Computed values

Compound; Symmetry; System; Method; Remark; Result; experiment
MnSiO3; #148; +1.6% biaxial strain parallel to (0001), zero out-of-plane strain; OFR2; -; magnetization M 0.00 Bohr magnetons per atom; -
PdSb2; #58; +2.4% uniaxial deformation along [010], cell otherwise fixed; DFT-r2SCAN; -; minimum optical phonon frequency ω_min at the Γ point (imaginary modes negative) 72.88 cm-1; -
Sr3CaS3O; Amm2; -; DFT-r2SCAN; -; "average ε_∞ 4.135; directionally averaged long-wavelength refractive index 2.034"; -
AlPO4; #4; under biaxial strain of +2.4% in the (001) plane; DFT-r2SCAN; -; minimum optical phonon frequency ω_min at the Γ point (imaginary modes negative) 14.22 cm-1; -
Ru3As2P10; #1; -; DFT-r2SCAN; -; mean atomic volume 16.2 Å^3/atom; -
CuIn3P2Se2; #115; -; PET-OMAD-S (machine-learned potential); -; mean atomic volume 24.7 Å^3/atom; -
RbTaF6; #225; -; WC; -; mean atomic volume 25.7 Å^3/atom; -
Ba2CaPbS4; #10; -; RS-DDH; -; calculated minimum direct band gap 3.436 eV; -
CsAcSeTe; R3m; -2.4% uniaxial strain along [0001]; DFT-PBEsol; -; minimum optical phonon frequency ω_min at the Γ point (imaginary modes negative) 51.51 cm-1; -
Al3BSb4; #38; -; DFT-PBEsol; -; mean atomic volume 26.2 Å^3/atom; -
K3InNb2O8; P-3m1; -; DFT-PBEsol; -; "elastic stiffness constant C13 13.34 GPa; elastic stiffness constant C33 101.5 GPa; elastic stiffness constant C44 14.08 GPa; polycrystalline Poisson's ratio ν (Hill average) 0.268; isotropic aggregate V_P 4.514 km s⁻¹; polycrystalline transverse sound velocity 2.543 km s⁻¹"; -
beta1-Mg3Nd; -; -; DFT-PBEsol; -; "density of states within about 0.4 eV of the Fermi energy 1.991 states/eV per atom; spin polarization around the Fermi energy 71.64 %; maximum site-projected spin moment 3.404 μB"; ordered moment = 1.3 μB (for Nd, at 2 K, by neutron diffraction)
ZnInGaHfN4; #6; -; DFT-PBEsol; -; calculated minimum direct band gap 0.440 eV; -
CaSiF6; #225; constrained to the CaTiF6 lattice; DFT-HSE06; -; calculated minimum direct band gap 8.967 eV; -
Mn2AsPSe8; #2; -; DFT-HSE06; doubtful: it includes the strain energy of another functional's geometry; heat of formation -0.22 eV per atom; -
body-centered tetragonal In; -; +0.8% [110] uniaxial strain; DFT-PBEsol; -; ρ(300 K) 7.5 uOhm cm; unstrained In (face-centered tetragonal, I4/mmm): resistivity = 8.37 μΩ cm (273 K)
CaPtP; #187; -; DFT-HSE06; doubtful: it includes the strain energy of another functional's geometry; heat of formation -1.22 eV per atom; -
rhombohedral Al4C3; -; -3% [1-100] uniaxial strain; DD-r2SCANH; -; calculated minimum direct band gap 3.070 eV; -
Si4GeSn3; #8; -; PET-OMat-S (machine-learned potential); -; heat of formation 0.15 eV per atom; -
ScPdCuGe2; I-4m2; -2.4% biaxial strain in the (001) plane; optB86b-vdW; -; mean atomic volume 16.2 Å^3/atom; -
Ba2SrMg; #216; -; HISS+SOC; -; mean atomic volume 49.0 Å^3/atom; -
Ba2Au3Si; #25; -; DFT-PBEsol; -; θ_D from the mean sound velocity 162.7 K; -
Ti4ZrN4; #87; under biaxial strain of -4.5% in the (001) plane; DFT (LDA); doubtful: the average over energy may be far from the value at the Fermi level itself, and can even change the other way; density of states within about 0.2 eV of the Fermi energy 0.449 states/eV per atom; -
Ta2V3Nb; #166; -; DFT-PBEsol; -; "density of states within about 0.2 eV of the Fermi energy 1.174 states/eV per atom; G_VRH 57.35 GPa; VRH-averaged elastic modulus E 157.4 GPa; elastic stiffness constant C11 281.2 GPa; elastic stiffness constant C12 169.8 GPa; elastic stiffness constant C13 164.9 GPa"; -
Pb5S2Se3; #139; under biaxial strain of +1.5% in the (001) plane; DFT-PBEsol; -; mean atomic volume 28.1 Å^3/atom; -
MgCuInSn; P3m1; -; DFT-PBEsol; -; K_0 58 GPa; -
ZrPtS2Se2; #6; -; optB86b-vdW; -; calculated E_gap 0.47 eV; -
Hf2Ru; #123; constrained to the Ta2Ru lattice; AM05; -; calculated E_gap 0.00 eV; -
scheelite-type ZrGeO4; -; -; DFT-PBEsol; -; calculated E_gap 3.91 eV; -
RuPt5; #12; -; BEEF-vdW; -; calculated E_gap 0.00 eV; -
Mo3Se2Te4; #156; -; r2SCAN+rVV10; -; mean atomic volume 24.6 Å^3/atom; -
BiNbO4; #88; -; DFT-PBEsol; -; directionally averaged hole effective mass (harmonic mean) 1.258 m_e; -